Computed values

- CsHgScF<sub>6</sub> (P312, no. 149): OFR2 average volume per atom 20.3 Å^3/atom
- MgCd2Zn3S6 (P3m1), +2% biaxial strain in the (11-20) plane: GLLB-SC electron effective mass 0.20 m_0
- Pd2NiSb4 (R-3m): HSE06 (remark: doubtful: it includes the strain energy of another functional's geometry) heat of formation -0.32 eV atom⁻¹
- AgCd2GaTe4 (I-42m): AK13 calculated band gap E<sub>g</sub> 1.44 eV
- Ti2Pd2GaSb (Ama2), at 2.5 GPa: PET-OMat-S+D3(BJ) (machine-learned potential) average volume per atom 17.9 Å^3/atom
- Ta2O5 (C2/m), +2.4% uniaxial strain along [001], other dimensions held: DD-r2SCANH calculated minimum direct energy gap 6.156 eV; vs experimental value: unstrained Ta2O5 (Amm2): band gap = 4.0 eV (powder, diffuse reflectance)
- Hf<sub>3</sub>Ti<sub>3</sub>CoSeS (P-6, no. 174), (0001) in-plane biaxial strain of +1.6%: PET-OMAD-S (machine-learned potential) average volume per atom 16.2 Å^3/atom
- CoRuAl (I4mm, no. 107): MACE-MPA-0 (machine-learned potential) (remark: without LO-TO splitting) highest Γ-point phonon frequency 240 cm^-1
- SbOCl (P4/nmm, no. 129): r2SCAN+D3(BJ) average volume per atom 17.6 Å^3/atom; vs experimental value: SbOCl (P21/c): volume = 22.66 Å³/atom (diffraction)
- rhombohedral As: r2SCAN+D3(BJ) unit-cell parameter a 3.754 Å, volumetric mass density 5.743 g cm⁻³, mean nearest-neighbour distance 2.513 Å, shortest center-to-vertex distance in the As coordination polyhedron 2.513 Å, distance from arsenic to the furthest atom in its first coordination sphere 2.513 Å; vs experimental value: a = 3.77, c = 10.57 Å (A7, 298 K), density = 5.75 g/cm³ (calculated from X-ray cell)
- ScHfIrCo (F-43m, no. 216), (110) in-plane biaxial strain of -1%: LDA average DOS within approximately ±0.2 eV of the Fermi level 0.763 states/eV per atom, Fermi-surface average of v<sub>F</sub> 3.817 10⁵ m/s, spin polarisation in the vicinity of the Fermi level -5.79 %, largest local spin magnetic moment μ<sub>spin</sub> 0.228 Bohr magnetons, elastic strain energy 2.662 meV per atom, mean biaxial stress (tension positive) -2.584 GPa
- MnNi<sub>6</sub>Hg (P-6m2, no. 187): PET-OMat-S (machine-learned potential) bulk modulus 160 GPa
- KRuO3 (P21/c): PBEsol heat of formation -1.24 eV atom⁻¹
- Sc<sub>6</sub>CuTeSe (P-62m, no. 189): PBEsol average DOS within approximately ±0.4 eV of the Fermi level 1.122 states/eV per atom
- Ca<sub>2</sub>SnO<sub>4</sub> (Pbam, no. 55), (100) in-plane biaxial strain of +1%: HSE06 average volume per atom 13.3 Å^3/atom; vs experimental value: unstrained Ca2SnO4 (Pbam): volume = 13.02 Å³/atom (diffraction)
- Au<sub>2</sub>GaSe<sub>3</sub> (Cc, no. 9): r2SCAN average volume per atom 24.9 Å^3/atom
- Ga2B3N3P2 (I-4m2), at 6 GPa: PBEsol (remark: doubtful) average DOS within approximately ±0.2 eV of the Fermi level 0.243 states/eV per atom
- ZnSc2Zr (P4/mmm): PBEsol average volume per atom 20.3 Å^3/atom
- Cd<sub>3</sub>Hg<sub>5</sub>O<sub>8</sub> (P1, no. 1): HSE12s calculated minimum direct energy gap 1.746 eV
- BeMgGe<sub>2</sub>As<sub>4</sub> (I-42m, no. 121): PET-MAD-S 1.6 (machine-learned potential) average volume per atom 22.3 Å^3/atom
- monoclinic Cu2SiS3 (Cc), at 10 GPa: PBEsol electron effective mass 0.48 m_0
- Y<sub>2</sub>TiPd<sub>6</sub> (P6/mmm, no. 191), same cell size and shape as Y<sub>2</sub>TiCu<sub>6</sub>: HSE06 average DOS within approximately ±0.2 eV of the Fermi level 0.430 states/eV per atom, spin polarisation in the vicinity of the Fermi level 3.31 %, largest local spin magnetic moment μ<sub>spin</sub> 0.724 Bohr magnetons
- Ruddlesden-Popper Ba<sub>2</sub>ZrO<sub>4</sub> (I4/mmm, no. 139), under uniaxial strain of +1% in the [001] direction: OFR2 median energy of optical excitations 8.125 eV, elastic strain energy 0.767 meV per atom, σ<sub>uniaxial</sub> (tensile > 0) 1.644 GPa
- Cd<sub>2</sub>SiTe<sub>4</sub> (I-42m, no. 121): r2SCAN electron effective mass 0.19 m_0
- Ru<sub>2</sub>CoSn (F-43m, no. 216): r2SCAN (remark: doubtful) heat of formation 0.14 eV atom⁻¹
- CsKTeF6 (P312): DD-RSH-CAM calculated band gap E<sub>g</sub> 8.42 eV
- C<sub>7</sub>H<sub>5</sub>Br<sub>2</sub>NO<sub>2</sub> (P-1, no. 2), at 2 gigapascals: r2SCAN+D3(BJ) direction-averaged hole mass m<sub>h</sub> (harmonic mean) 2.343 m_0
- Ba<sub>2</sub>Ti<sub>2</sub>O<sub>5</sub> (Pmmm, no. 47): vdW-DF-C09 average DOS within approximately ±0.2 eV of the Fermi level 0.371 states/eV per atom, largest local spin magnetic moment μ<sub>spin</sub> 0.281 Bohr magnetons
- V<sub>2</sub>OH<sub>2</sub>F<sub>2</sub> (C2/c, no. 15): HSE06 unit-cell parameter a 12.62 Å, b 4.765 Å, unit-cell parameter c 5.250 Å, volumetric mass density 3.397 g cm⁻³, mean nearest-neighbour distance 1.846 Å, angle β between the conventional lattice vectors a and c 102.1 °
- Mn<sub>6</sub>Al<sub>2</sub>O (P-3m1, no. 164): MACE-MPA-0 (machine-learned potential) bulk modulus 64 GPa
- m-HfO<sub>2</sub>: PET-MAD-S 1.6 (machine-learned potential) average volume per atom 11.6 Å^3/atom; vs experimental value: volume = 11.53 Å³/atom (diffraction)
- Mn<sub>2</sub>CoPb<sub>3</sub> (Cmmm, no. 65): PBEsol calculated band gap E<sub>g</sub> 0.00 eV